First-principles data

Pt3Fe [P4/mmm], +1.6% uniaxial strain along [100] | LDA | net magnetization: 0.00 Bohr magnetons per atom; vs lab value: unstrained Pt3Fe (disordered, Fm-3m): saturation moment per atom 1 μB (disordered by plastic deformation, 24.9 at.% Fe)
KSrHfBiO6 [F-43m], +2.25% biaxial strain in the (001) plane | PBEsol | density ρ: 6.924 g/cm^3 | nearest-neighbor distance averaged over all atoms: 2.246 Å | shortest Bi–X distance (X in the first shell): 2.059 Å | longest Bi bond length in the first coordination shell: 2.126 Å | relative change in the (001) interplanar spacing: -0.834 %
ScGaN2 [P-4m2] | PBEsol | mean atomic volume: 12.8 Å3/atom
ScCu2GaO4 [P-3m1] | PBEsol (remark: doubtful) | hole conductivity effective mass (directional harmonic mean): 1.042 mₑ
InGaAl2O6 [Cm], under biaxial strain of +1% in the (001) plane | WC | hole conductivity effective mass (directional harmonic mean): 0.926 mₑ
Ga2Te2ClI, freestanding sheet, +0.75% equibiaxial in-plane strain | PBEsol (remark: doubtful) | ionisation energy: 6.10 eV
InS, sheet | PBEsol | hole conductivity effective mass (directional harmonic mean): 0.554 mₑ
Pb2SeTe [R-3m] | LDA | formation enthalpy: -0.44 eV per atom
SnGeO4 [P21/c], under biaxial strain of +0.5% in the (001) plane | rigid-ion Morse (force field) | E_strained − E_unstrained: 0.763 meV per atom | direction-averaged in-plane stress σip (positive for tension): 2.283 GPa
Cd2SeTe [R3m], under biaxial strain of -2.4% in the (0001) plane | PBE | lowest zone-centre optic mode frequency (negative when imaginary): 30.06 cm^-1
Y2ScInN4 [Pmmm], strained +6.75% in shear between [100] and [010] | PBEsol | electron band mass: 0.18 mₑ
HgAl5 [P-6m2] | PET-OMAD-S (machine-learned potential) | formation enthalpy: 0.09 eV per atom
AuCu9Ga2 [P3m1], under biaxial strain of +1.6% in the (0001) plane | PET-OMAD-S (machine-learned potential) | mean atomic volume: 12.9 Å3/atom
Ga2ScAlN4 [R3m] | PBEsol | electron band mass: 0.38 mₑ
IrCo2Al [P4/mmm] | BLYP | density of electronic states g(E) within roughly 0.2 eV on either side of the Fermi level: 1.000 states/eV per atom | ⟨vF⟩: 2.689 10⁵ m/s | DOS spin polarization near EF: 3.89 % | max. atomic spin moment ms: 1.014 μ_B
AuInO2 [P4/mmm] | vdW-DF2 | density of electronic states g(E) within roughly 0.2 eV on either side of the Fermi level: 0.412 states/eV per atom | ⟨vF⟩: 2.595 10⁵ m/s
M'-yttrium tantalate [P2/c], initial structure: P2/c | HSE06@PBE | calculated Eg^dir: 6.371 eV; vs lab value: YTaO4 (C2/c): optical gap 5.0 eV (single crystal, absorption edge from Tauc plots of polarized transmittance)
CoRhAs [P-62m] | LAK | density of electronic states g(E) within roughly 0.2 eV on either side of the Fermi level: 0.524 states/eV per atom | DOS spin polarization near EF: -7.15 % | max. atomic spin moment ms: 1.904 μ_B
wurtzite aluminum nitride | r²SCAN+SOC | mean atomic volume: 10.4 Å3/atom; vs lab value: volume 10.43 Å³/atom (diffraction)
MgCdZn4O6 [Cm] | r2SCAN | mean atomic volume: 12.5 Å3/atom
KRbCr2O3 [R-3m], under 3 GPa pressure | LDA | calculated energy gap: 0.00 eV
Ni3Ag3Sn2 [Pm] | PBEsol | density of electronic states g(E) within roughly 0.2 eV on either side of the Fermi level: 0.516 states/eV per atom
CaPdCdGa2 [P4/nmm] | rev-vdW-DF2 (remark: doubtful) | density of electronic states g(E) within roughly 0.2 eV on either side of the Fermi level: 0.430 states/eV per atom
monoclinic MnSb2S4 [C2/m], under biaxial strain of +1.5% in the (001) plane | rev-vdW-DF2 | mean atomic volume: 23.0 Å3/atom; vs lab value: unstrained MnSb2S4 (Pnma): volume 22.45 Å³/atom (diffraction)
In2GaN3 [Cm] | HSE06+D4 | calculated energy gap: 1.06 eV
SrTi2HfO6 [P4/mmm] | MACE-MPA-0 (machine-learned potential) | formation enthalpy: -2.88 eV per atom
SnSi5 [P3m1] | PBE | formation enthalpy: 0.11 eV per atom
Li2AgAu [Fm-3m] | PBE | density ρ: 8.535 g/cm^3 | nearest-neighbor distance averaged over all atoms: 2.721 Å | a-axis length: 6.283 Å | average distance from the Au site to its 8 nearest neighbors: 2.721 Å
vanadium(V) oxide [P-1], +3% equibiaxial strain in (100), other strain components zero | PBE+D3(BJ) | nearest-neighbor distance averaged over all atoms: 1.693 Å | shortest O–X distance (X in the first shell): 1.596 Å | longest O bond length in the first coordination shell: 2.051 Å
Ti2NbVSi4 [Pmmm], +1.5% biaxial strain in the (001) plane | PBE | density of electronic states g(E) within roughly 0.2 eV on either side of the Fermi level: 0.596 states/eV per atom | E_strained − E_unstrained: 3.297 meV per atom | direction-averaged in-plane stress σip (positive for tension): 2.354 GPa
Al3GaS6 [R3] | MACE-MPA-0 (machine-learned potential) | lowest zone-centre optic mode frequency (negative when imaginary): 98.97 cm^-1
AgInCuSn [Pmn21], strained +2.4% in shear between [100] and [010] | LDA | calculated energy gap: 0.00 eV